Calculated properties

GeSi₁₃ (space group Cm), substitutional Ga impurity at the Si site (site 7 of 7), 1 of 65 replaced | DFT-HSE06 (remark: doubtful) | substitution energy 0.85 eV
ordered Sn₀.₅Ge₀.₂₅Si₀.₂₅O₂ (space group Imm2), (010) surface plane, 9.7 Å thick film | MS-PBEl | IP 7.16 eV
HfNb₂B₄ (space group Immm) | PET-OMAD-S (machine-learned potential) | lowest Γ-point phonon frequency excluding acoustic modes (imaginary reported as negative) 161.4 1/cm
Pd₈In, (110)-oriented film, approximately 12 Å thick, {100} in cubic notation, with copper replacing the outermost palladium | DFT-r2SCAN | computed E_g 0.00 eV
Y₂PbTe₄ (space group C2/m), (001) surface plane, 6.8 Å thick film | DFT-r2SCAN | IP 5.68 eV
ordered In₀.₈Ga₀.₂N (space group R3m) | DFT-HSE06 | computed largest E_g near the Fermi energy 0.790 eV | computed E_gap (HOMO-LUMO) 0.790 eV; vs measured: In0.8Ga0.2N (alloy, P63mc): band gap 0.98 eV (film, 10 K, photoluminescence)
V₄Pd (space group Fmmm), (010) surface plane, 4.2 Å thick film | vdW-DF (remark: doubtful: it includes the strain energy of another functional's geometry) | surface energy σ 2.10 J m-2
ordered Mg₀.₄Zn₀.₆S (space group Imm2), (100) surface plane, 3.9 Å thick film | r2SCAN+D4 | surface energy σ 0.58 J m-2
Zr₂TaMoC₄ (space group R3m), (11-20) surface plane, 8.0 Å thick film | HISS | WF 3.56 eV
Pd₅Sn₂ (space group C2/c), substitutional Bi impurity at the Sn site, 1 of 8 replaced | DFT-HSE06 | density of states within about 0.4 eV of the Fermi energy 0.290 states/eV per atom
FrRb4H5 (space group Immm), (100) surface, 8.5 Å film | DFT-HSE06 | computed E_g 2.95 eV
LiCaMgSiN₃ (space group C2/m) | DFT-r2SCAN | volume 11.6 Å3/atom
Pt5SSe5Te4 (space group P3m1), Br substituting for Se (site 2 of 5), 1 in 15 | r2SCAN+rVV10 | substitution energy 0.41 eV
In₃Al₃GaP₂As₅ (space group Cm) | DFT-PBEsol | longitudinal acoustic velocity (polycrystalline average) 5.011 km/s | transverse elastic wave velocity in the polycrystal 2.790 km/s | θ_D from elastic constants 319.9 K | harmonic mean of the directional hole effective masses 0.163 m_0
Fr₃Bi (space group Fm-3m), substitutional Te impurity at the Bi site, 1 of 8 replaced | DFT-PBEsol | density of states within about 0.4 eV of the Fermi energy 0.264 states/eV per atom
GaAl₂P₂Sb (space group I-4m2), substitutional In impurity at the Al site, 1 of 10 replaced | DD-r2SCANH | computed largest E_g near the Fermi energy 1.733 eV | computed E_gap (HOMO-LUMO) 1.733 eV